Computed values

Within DFT (PBEsol), TaRuCoAl [P4mm] (at 2 GPa) is found to have a unit-cell parameter a of 3.058 Å, a unit-cell edge length c of 5.778 Å, a theoretical density of 11.31 g/cm^3, an average nearest-neighbour interatomic distance of 2.579 Å, a shortest center-to-vertex distance in the Co coordination polyhedron of 2.569 Å and a longest center-to-vertex distance in the Co coordination polyhedron of 3.058 Å.
Within hybrid DFT (HSE06), In2Ga2P3As [R3m] (+3% uniaxial strain along [0001]) is found to have a calculated E_g of 0.8 eV.
Within DFT (PBE), InGaAlN3 [#44] (biaxially strained by +2.4% in the (001) plane) is found to have an effective mass of electrons of 0.13 m0.
AlN [Fm-3m] was studied in PW91, where its V/N equals 8 A^3/atom. When AlN (P63mc) is measured, the volume is 10.43 Å³/atom (diffraction).